* Ga3InO6 (space group Cm): GGA-PBE ΔH_f -1.75 eV/atom
* GaCuO2 (space group I4mm), at 8 GPa: r2SCAN+D3(BJ) average Fermi velocity 4.726 10⁵ m/s
* InGa2P3 (space group P3m1), under biaxial strain of -2.25% in the (0001) plane: GW (G₀W₀@PBE) theoretical bandgap energy 1.67 eV
* WC-type MoN (space group P-6m2), +1.5% biaxial strain in the (0001) plane: GGA-PBEsol min. optical phonon freq. at Γ (imag. as negative) 480.0 cm⁻¹
* Zn2SSe (space group Cm): HSEsol theoretical bandgap energy 2.55 eV
* Ti2Cr2AgCuS8 (space group Imm2), under uniaxial strain of +2% in the [100] direction: GGA-PBEsol net magnetization 0.43 μB per atom
* PbHfO3 (space group P4mm): GGA-PBE ΔH_f -2.49 eV/atom
* SnSiO4 (space group Pmma): r²SCAN V/N 22.1 Å³/atom
* Sc2YLaO6 (space group I-42m), under biaxial strain of +0.5% in the (110) plane: GGA-PBEsol lattice parameter a 5.591 Å, c-axis lattice parameter 8.051 Å, density 5.460 g cm⁻³, mean NN distance 2.120 Å, shortest bond length from O to its first coordination sphere 2.012 Å, longest O bond length in the first coordination shell 2.087 Å
* BiSbO4 (space group Cmmm), at 12 GPa: r²SCAN V/N 13.4 Å³/atom; vs experiment: BiSbO4 (C2/c) at ambient pressure: volume = 12.86 Å³/atom (293 K, diffraction)
* Re2Se4Cl5 (space group P1): DFT-LDA theoretical bandgap energy 0.37 eV
* SnZrSe4, ultrathin sheet, uniaxial strain of +1.2% in the sheet plane, transverse to the shortest primitive vector: GGA-PBEsol lattice parameter a 3.699 Å, unit cell dimension b 6.778 Å, mean NN distance 2.684 Å, thickness between the outermost atoms 3.184 Å, shortest bond length from Se to its first coordination sphere 2.674 Å, longest Se bond length in the first coordination shell 2.794 Å
* TaLa2KO6 (space group P2_1/c): MACE-MPA-0 (machine-learned potential) (remark: doubtful) ΔH_f -3.21 eV/atom
* Hf2ZrTaO8 (space group Amm2): GGA-PBEsol V/N 10.8 Å³/atom
* NbLi5O5 (space group C2/m): GGA-PBEsol min. optical phonon freq. at Γ (imag. as negative) 25.68 cm⁻¹
* CrHfN2 (space group Pmm2): PET-OMat-S (machine-learned potential) ΔH_f -0.91 eV/atom
* Al4Te2SeS (space group P3m1): PBE+D3(BJ) min. optical phonon freq. at Γ (imag. as negative) 23.11 cm⁻¹
* Ni5Pd (space group P-6m2): LDA (VWN) net magnetization 0.59 μB per atom
* ZrNbMn (space group Imma): r2SCAN+rVV10 theoretical bandgap energy 0.00 eV
* Ti4ZrN5 (space group C2/m), under uniaxial strain of -2% in the [010] direction: PET-OMat-S (machine-learned potential) V/N 10.1 Å³/atom
* AlBaBO3F2 (space group P-62c), under uniaxial strain of +1.5% in the [0001] direction: HSE06@PBE theoretical min. direct gap 8.309 eV; vs experiment: unstrained AlBaBO3F2 (P-62c): optical gap = 7.52 eV (UV absorption edge)
* HgCdS2 (space group P3m1), under uniaxial strain of +1% in the [11-20] direction: PET-OMat-S (machine-learned potential) E_strained − E_unstrained 0.430 meV/atom, uniaxial normal stress (compression negative) 0.494 GPa
* RhPtCoFe (space group Pmmm), fixed FeCoPtNi cell: WC electronic DOS in a window of about ±0.2 eV centered on the Fermi energy 1.126 states/eV per atom, average Fermi velocity 3.080 10⁵ m/s, spin polarization ratio near the Fermi energy 19.36 %, maximum local spin moment 2.697 μB
* Ti4CN3 (space group Pmmm): DFT-LDA electronic DOS in a window of about ±0.2 eV centered on the Fermi energy 0.391 states/eV per atom